Simulation summary

Fe2CoPdNi2 (space group C2/m)
functional: DFT (PBEsol)
volume: 11.5 Å³/atom

Pt<sub>4</sub>S<sub>5</sub>Se<sub>5</sub>Zr (space group Cm)
functional: r²SCAN+D3(BJ)
volume: 21.1 Å³/atom

Mg2STe (space group I-42d)
functional: SCAN+rVV10
volume: 27.3 Å³/atom

AlLa<sub>4</sub>SSbSe (space group P-1)
functional: MACE-MPA-0 (machine-learned potential)
volume: 30.5 Å³/atom

In4BiSb3S8 (space group R-3m)
functional: MACE-MPA-0 (machine-learned potential)
volume: 25.6 Å³/atom

Cu<sub>2</sub>GaNiSc<sub>4</sub> (space group R-3m)
functional: r2SCAN meta-GGA
volume: 17.0 Å³/atom

AuO<sub>2</sub>Rb (space group P2<sub>1</sub>/m)
functional: MACE-MPA-0 (machine-learned potential)
volume: 23.3 Å³/atom
experiment: AuO2Rb (Cmcm): volume 20.89 Å³/atom (diffraction)

dizirconium silicide (space group P-62m)
functional: DFT (PBEsol)
volume: 19.3 Å³/atom
experiment: Zr2Si (I4/mcm): volume 19.39 Å³/atom (diffraction)

GeNbPd (space group Pnma)
functional: DFT (PBEsol)
volume: 15.5 Å³/atom

Y3Cu2Au (space group P4/mmm)
functional: r2SCAN meta-GGA
volume: 21.6 Å³/atom

Bi<sub>2</sub>LaPd (space group P4/nmm)
functional: DFT (PBEsol)
volume: 26.4 Å³/atom

Pd<sub>4</sub>Ti<sub>4</sub>Zn (space group I4/mmm)
functional: DFT (PBEsol)
volume: 14.9 Å³/atom

NiPtBi2 (space group P-3m1)
functional: r²SCAN+rVV10
volume: 20.8 Å³/atom

Ca<sub>4</sub>CdO<sub>5</sub> (space group C2/m)
functional: SevenNet-l3i5 (machine-learned potential)
volume: 14.0 Å³/atom

Ga5N3As2 (space group C2)
functional: r2SCAN meta-GGA
volume: 15.1 Å³/atom

CaGe<sub>2</sub>Zn<sub>3</sub> (space group C2/m)
functional: r2SCAN meta-GGA
volume: 18.6 Å³/atom

Ba<sub>6</sub>IrPt (space group R-3)
functional: r2SCAN meta-GGA
volume: 48.8 Å³/atom

ordered SrSn<sub>0.75</sub>Si<sub>0.125</sub>Ge<sub>0.125</sub> (space group Fmm2)
functional: r2SCAN meta-GGA
volume: 33.3 Å³/atom

BaCaSb (space group P4/nmm)
functional: r2SCAN meta-GGA
volume: 37.3 Å³/atom

Cr<sub>4</sub>Fe (space group I4/m)
functional: r2SCAN meta-GGA
volume: 11.3 Å³/atom

Mn<sub>2</sub>O<sub>6</sub>SbV (space group P2<sub>1</sub>/c)
functional: MACE-MPA-0 (machine-learned potential)
remark: not the ground state
volume: 11.5 Å³/atom

Ba<sub>2</sub>Cd<sub>2</sub>Cu<sub>2</sub>S<sub>5</sub> (space group C2/m)
functional: MACE-MPA-0 (machine-learned potential)
volume: 24.2 Å³/atom

Mg3SnSe4 (space group I-42m)
functional: PET-MAD-S 1.6 (machine-learned potential)
volume: 29.0 Å³/atom

KNaPtAs2 (space group Cmcm)
functional: r2SCAN meta-GGA
volume: 24.6 Å³/atom

Co<sub>6</sub>Fe<sub>2</sub>Pd (space group C2/m)
functional: DFT (PBEsol)
volume: 11.1 Å³/atom

AgLa (space group Pnma)
functional: SevenNet-l3i5 (machine-learned potential)
volume: 29.3 Å³/atom
experiment: AgLa (Pm-3m): volume 26.58 Å³/atom (diffraction)

CaMn2NP (space group Cmcm)
functional: PET-OMat-S (machine-learned potential)
volume: 12.9 Å³/atom

Al<sub>5</sub>MnPd<sub>4</sub> (space group P4/mmm)
functional: SevenNet-0 (machine-learned potential)
volume: 14.3 Å³/atom

Bi<sub>2</sub>Sb<sub>2</sub>Te<sub>3</sub> (space group R-3m)
functional: PET-OMat-S+D3(BJ) (machine-learned potential)
volume: 32.3 Å³/atom

Mg4Pt2Ga3 (space group C2/m)
functional: r²SCAN+D3(BJ)-ATM
volume: 17.5 Å³/atom

Co<sub>2</sub>CuSn<sub>4</sub> (space group R-3m)
functional: DFT (PBEsol)
volume: 18.1 Å³/atom

Ca<sub>2</sub>CoCu<sub>2</sub>O<sub>5</sub> (space group Cmmm)
functional: MACE-MPA-0 (machine-learned potential)
volume: 12.3 Å³/atom